Q: What does PBEsol give for orthorhombic SnGeSi2O8 in Immm (P = 6 GPa)?
A: The calculated smallest direct gap is 2.739 eV.

Task: estimate the HSE06@PBE result for a two-dimensional crystal of ZrNBr (biaxial in-plane strain ε = +2%).
Answer: calculated smallest direct gap 2.931 eV

Q: What does PBE give for SiO2 in I41/amd?
A: The calculated smallest direct gap is 6.843 eV.
Experimentally, SiO2 (P42/mnm) has an optical gap of 8.75 eV (single crystal, 290 K, optical absorption threshold).

Task: estimate the HSE06@PBE result for monoclinic HfCdO3 in C2/m.
Answer: calculated smallest direct gap 4.553 eV

Task: estimate the HSE06@PBE result for trigonal Al3PAs2 in P3m1.
Answer: calculated smallest direct gap 2.741 eV

Task: estimate the r2SCAN result for a two-dimensional crystal of SnHfS2Se2 (uniaxial strain of +2% in the sheet plane, transverse to the shortest primitive vector) (remark: doubtful: the gap is so narrow that the bands may be crossed or inverted).
Answer: calculated smallest direct gap 0.788 eV

Task: estimate the HSE06@PBE result for monoclinic Y2GeSnO7 in Cm (biaxial ε_∥ = -2.25%, (010) plane).
Answer: calculated smallest direct gap 5.158 eV

Task: estimate the PBE result for CsPbSnCl5 in Fmmm.
Answer: calculated smallest direct gap 3.170 eV

Q: What does GW (G0W0 from PBE) give for tetragonal SnO2 in P42/nmc (fixed ZrO2 cell)?
A: The calculated smallest direct gap is 2.087 eV.
Experimentally, unstrained SnO2 (P42/mnm) has a band gap of 3.6 eV (300 K, optical).

Task: estimate the PBEsol result for alpha-LiAlO2 in R-3m.
Answer: calculated smallest direct gap 6.321 eV

Q: What does PBE give for In2GaP3 in P3m1 (+0.75% uniaxial strain along [0001])?
A: The calculated smallest direct gap is 0.571 eV.

Task: estimate the PBEsol0 result for cubic BAs in F-43m (at 4 GPa).
Answer: calculated smallest direct gap 4.864 eV
Measurements on BAs (F-43m) at ambient pressure find a smallest direct gap of 4.12 eV (298 K, ellipsometry).

Q: What does HSE06@PBE give for orthorhombic Ta2LiRbO6 in Amm2 (biaxial ε_∥ = -3%, (001) plane)?
A: The calculated smallest direct gap is 5.078 eV.

Q: What does GW (G0W0 from PBE) give for cubic C in Fd-3m?
A: The calculated smallest direct gap is 7.337 eV.
In the lab, it shows a smallest direct gap of 7.4 eV (diamond, single crystal, 300 K, type IIa, optical).

Task: estimate the HSE03 result for NaLiNb2O6 in R3.
Answer: calculated smallest direct gap 4.409 eV

Q: What does LDA give for 2H-Si0.5Ge0.5?
A: The calculated smallest direct gap is 0.398 eV.

Q: What does PBE0@PBE give for rhombohedral LiHTa2O6 in R3 (P = 20 GPa)?
A: The calculated smallest direct gap is 6.266 eV.

Q: What does HSE06 give for monoclinic Ga4In4P5As3 in Cm (uniaxial strain ε = +0.8% along [010])?
A: The calculated smallest direct gap is 1.049 eV.

Q: What does LDA give for Mg2TiGeO6 in R3?
A: The calculated smallest direct gap is 3.360 eV.

Q: What does HSE06@PBE give for mullite-type Al4Bi2O9 (biaxial ε_∥ = -2.25%, (001) plane)?
A: The calculated smallest direct gap is 3.836 eV.

Task: estimate the r2SCAN+rVV10 result for tetragonal Hf2SrBaO6 in P4/mmm (uniaxial strain ε = +2.4% along [001]).
Answer: calculated smallest direct gap 4.422 eV

Q: What does revTPSS give for tetragonal HfAl2BaO6 in P4/mmm (P = 2.5 GPa)?
A: The calculated smallest direct gap is 2.561 eV.

Task: estimate the PBEsol result for A-La2O3 (biaxial ε_∥ = -0.5%, (0001) plane).
Answer: calculated smallest direct gap 3.865 eV
When La2O3 (C-form, Ia-3) is measured, the optical gap is 5.6 eV (film, onset of strong absorption, UV absorption edge).

Task: estimate the vdW-DF-C09 result for rhombohedral AlBiO3 in R3c (fixed BiFeO3 cell).
Answer: calculated smallest direct gap 2.825 eV